{"compound": "Cu6TeSe5", "space_group": "No. 156", "system": "+1% isotropic strain within the (0001) plane", "method": "PBE", "volume per atom [Å³ per atom]": 21}
{"compound": "HgTe", "space_group": "P63mc", "method": "PBEsol", "volume per atom [Å³ per atom]": 35, "observed": "HgTe (F-43m): volume = 33.50 Å³/atom (diffraction)"}
{"compound": "Au (gold)", "space_group": "No. 229", "method": "PBEsol", "remark": "doubtful", "mean nearest-neighbor separation [Å]": 2.805, "average Au-site bond length (8 nearest neighbors) [Å]": 2.805}
{"compound": "InGaS3", "space_group": "Cm", "method": "PET-MAD-S 1.6 (machine-learned potential)", "remark": "doubtful: it relaxed to a cell whose proportions differ from the given one's by over 8%", "volume per atom [Å³ per atom]": 22}
{"compound": "ZrSi3O8", "space_group": "No. 10", "method": "r²SCAN", "electron effective mass [mₑ]": 0.91}
{"compound": "Fe5Rh4Ni", "space_group": "P4/m", "method": "SCAN", "remark": "doubtful: it includes the strain energy of another functional's geometry", "enthalpy of formation [eV/atom]": -0.2}
{"compound": "hexagonal close-packed osmium", "method": "revTPSS", "volume per atom [Å³ per atom]": 14, "observed": "volume = 13.98 Å³/atom (diffraction)"}
{"compound": "Li5InN2Te", "space_group": "No. 123", "method": "LDA", "harmonic mean of the directional hole effective masses [mₑ]": 0.644, "Voigt–Reuss–Hill shear modulus [GPa]": 26.57, "modulus of elasticity (Hill average) [GPa]": 67.94, "c11 [GPa]": 77.99, "c12 [GPa]": 32.51}
{"compound": "Cu3Au-type TiZn3", "system": "+2% [110] uniaxial strain", "method": "PBEsol", "volume per atom [Å³ per atom]": 14, "observed": "unstrained TiZn3 (Pm-3m): volume = 15.20 Å³/atom (diffraction)"}
{"compound": "In3AlSb3As", "space_group": "No. 6", "system": "+1.2% [010] uniaxial strain", "method": "MACE-MPA-0 (machine-learned potential)", "volume per atom [Å³ per atom]": 33}
{"compound": "LiTaO3 (lithium tantalate)", "space_group": "No. 63", "method": "PBE", "ρ_calc [g/cm^3]": 5.431, "mean nearest-neighbor separation [Å]": 1.918, "unit-cell edge length a [Å]": 6.673, "b [Å]": 7.610, "unit cell dimension c [Å]": 5.680, "shortest interatomic distance involving Ta [Å]": 1.805, "observed": "LiTaO3 (R3c): density = 7.5 g/cm³ (single crystal)"}
{"compound": "NiAs-type manganese selenide", "system": "+1% [1-100] uniaxial strain", "method": "r²SCAN", "maximum site-projected spin moment [μ_B]": 4.324, "elastic strain energy [meV/atom]": 0.544, "applied uniaxial stress (σ > 0 for tension) [GPa]": 0.890}
{"compound": "WMo2", "space_group": "No. 164", "system": "-1% isotropic strain within the (0001) plane", "method": "PBEsol", "lowest zone-center optical phonon frequency (negative if imaginary) [cm-1]": 183.6}
{"compound": "FeCo2Ni", "space_group": "No. 123", "method": "PBEsol", "unit-cell edge length a [Å]": 3.475, "unit cell dimension c [Å]": 3.498, "ρ_calc [g/cm^3]": 9.137, "mean nearest-neighbor separation [Å]": 2.457}
{"compound": "HgSiAsBi", "space_group": "No. 160", "method": "PBE", "enthalpy of formation [eV/atom]": 0.3}
{"compound": "Ge5Si", "space_group": "Imm2", "system": "-2% uniaxial strain along [100]", "method": "LDA", "lowest zone-center optical phonon frequency (negative if imaginary) [cm-1]": 81.15}
{"compound": "TiSnSe4", "system": "sheet", "method": "WC", "remark": "doubtful", "DOS within ~0.2 eV of EF [states/eV per atom]": 0.216}
{"compound": "Ge2SSe", "system": "sheet, +2.4% biaxial strain in its plane", "method": "PBE", "E_vac − E_CBM [eV]": 3.5}
{"compound": "In (indium)", "space_group": "No. 194", "method": "AM05", "DOS within ~0.2 eV of EF [states/eV per atom]": 0.440}
{"compound": "zinc-blende boron phosphide", "system": "-1.5% [111] uniaxial strain", "method": "GFN1-xTB (tight binding)", "elastic strain energy [meV/atom]": 3.076, "applied uniaxial stress (σ > 0 for tension) [GPa]": -5.539}
{"compound": "In5GaSbAs5", "space_group": "P3m1", "method": "r²SCAN", "calculated energy band gap [eV]": 0.0}
{"compound": "orthorhombic lanthanum scandate", "space_group": "No. 62", "method": "HSEsol", "calculated minimum direct band gap [eV]": 5.841, "observed": "band gap = 6.0 eV (onset of optical conductivity)"}
{"compound": "β-sodium disulfide", "method": "PBEsol", "electron effective mass [mₑ]": 0.47}
{"compound": "LaVBi3", "space_group": "No. 57", "method": "PBE", "enthalpy of formation [eV/atom]": -0.3}
{"compound": "Hg2AsCl", "space_group": "No. 160", "method": "LDA+SOC", "DOS within ~0.2 eV of EF [states/eV per atom]": 0.176, "avg. Fermi velocity vF [10⁵ m/s]": 2.597}
{"compound": "SnBrI", "system": "sheet, using the PbBrI cell parameters", "method": "PBEsol", "electron effective mass [mₑ]": 0.29}
{"compound": "InGaAl2N4", "space_group": "P-42m", "method": "PET-OMat-S (machine-learned potential)", "volume per atom [Å³ per atom]": 12}
{"compound": "Ag10Cu2Sn3Sb", "space_group": "No. 6", "system": "+1.6% [010] uniaxial strain", "method": "r²SCAN", "unit-cell edge length a [Å]": 5.983, "b [Å]": 4.783, "unit cell dimension c [Å]": 10.21, "ρ_calc [g/cm^3]": 9.569, "mean nearest-neighbor separation [Å]": 2.866, "minimum first-shell coordination distance d_min of Sn [Å]": 2.816}
{"compound": "PtCo2Al6", "space_group": "P4/mmm", "system": "at 2 GPa", "method": "PBE", "DOS within ~0.2 eV of EF [states/eV per atom]": 0.506}
{"compound": "lithium niobite (LiNbO2)", "method": "PBEsol", "calculated minimum direct band gap [eV]": 1.664}
{"compound": "ordered ZnS0.5Se0.5", "space_group": "No. 115", "system": "+1.6% isotropic strain within the (110) plane", "method": "PBE", "elastic strain energy [meV/atom]": 2.402, "avg. in-plane stress (+ = tension) [GPa]": 1.232}
{"compound": "Ta2NbN3", "space_group": "No. 25", "method": "PET-OMat-S (machine-learned potential)", "volume per atom [Å³ per atom]": 12}